Ca4MnHgO6 [C2/m, no. 12] was studied in r2SCAN+rVV10, where its atomic volume equals 13.2 Å³/atom.

Sc2CuAuGa2 [Pmc21, no. 26] was studied in PET-MAD-S 1.6 (machine-learned potential), where its atomic volume equals 17.3 Å³/atom.

Ag4SbAs3Se4 [Pm, no. 6] was studied in PBEsol, where its atomic volume equals 25.8 Å³/atom.

Within PBEsol, Fe4CoGa [P4/mmm, no. 123] is found to have an atomic volume of 11.3 Å³/atom.

Ag2CdSiS3Se [Cm] was studied in r²SCAN, where its atomic volume equals 23.0 Å³/atom.

Within PBEsol, SrRh2SiGe [P4/nmm] is found to have an atomic volume of 17.7 Å³/atom.

Ca2MgO3 [Immm, no. 71] was studied in r2SCAN+D4, where its atomic volume equals 12.3 Å³/atom.

CaPtSn [P-62m] was studied in r²SCAN, where its atomic volume equals 22.1 Å³/atom.

LiCu2TaSeS3 [Cm, no. 8] was studied in PBEsol, where its atomic volume equals 22.7 Å³/atom.

Ag4TiSiTe6 [Cm, no. 8] was studied in r²SCAN, where its atomic volume equals 30.9 Å³/atom.

YMo4Cu3O12 [Im-3, no. 204] was studied in r²SCAN, where its atomic volume equals 10.7 Å³/atom.

Within r²SCAN, CdScBi [P4/nmm] is found to have an atomic volume of 26.5 Å³/atom.

BaNiGa2 [P21/m] was studied in r²SCAN, where its atomic volume equals 21.9 Å³/atom.

ordered Mg0.5Zn0.5Ge0.5Si0.5As2 [I-4, no. 82] was studied in r²SCAN, where its atomic volume equals 23.0 Å³/atom.

Fe3Al2Si3 [P-1, no. 2] was studied in HSE06, where its atomic volume equals 11.8 Å³/atom. Experimentally, it has a volume of 12.54 Å³/atom (293 K, diffraction).

Ba2SnP2 [P21/c, no. 14] was studied in PBEsol, where its atomic volume equals 30.7 Å³/atom.

Ti3RuPd4 [P4/mmm, no. 123] was studied in r²SCAN, where its atomic volume equals 15.0 Å³/atom.

InSnI3 [C2/m] was studied in HSE06, where its atomic volume equals 43.8 Å³/atom.

ordered In0.25Ga0.25Al0.5P0.5Sb0.25As0.25 [Cm, no. 8] was studied in PBEsol, where its atomic volume equals 24.1 Å³/atom.

Within PBEsol, Y6In3O2 [I4/mmm, no. 139] is found to have an atomic volume of 23.8 Å³/atom.

Within LDA, WSnF5 [C2/c] is found to have an atomic volume of 13.8 Å³/atom.

Within MACE-MPA-0 (machine-learned potential), TiIrRh [P2/c, no. 13] is found to have an atomic volume of 14.6 Å³/atom.

TiAlNb2C4 [C2/m, no. 12] was studied in PET-OMat-S (machine-learned potential), where its atomic volume equals 10.7 Å³/atom.

Within r2SCAN+SOC, Sr2Zn6In [P-3m1, no. 164] is found to have an atomic volume of 21.1 Å³/atom.

Ca3Ni7SiGe [R3m] was studied in PBEsol, where its atomic volume equals 14.5 Å³/atom.

AuIn8Bi2 [C2/m, no. 12] was studied in PBEsol, where its atomic volume equals 27.3 Å³/atom.

Within r²SCAN, Ag3Ga2 [R-3, no. 148] is found to have an atomic volume of 17.7 Å³/atom.

Within r²SCAN, Zr4PtGa [P4/mcc] is found to have an atomic volume of 20.4 Å³/atom.

Mg6SeSTe4 [Cm, no. 8] was studied in r²SCAN, where its atomic volume equals 30.2 Å³/atom.

ordered InP0.5Sb0.5 [P21/m, no. 11] was studied in PBEsol, where its atomic volume equals 23.3 Å³/atom.

Ir3Pt [P4/mmm, no. 123] was studied in PBEsol, where its atomic volume equals 14.3 Å³/atom.

Within PBEsol, Ti7WO16 [P1, no. 1] (remark: doubtful) is found to have an atomic volume of 9.7 Å³/atom.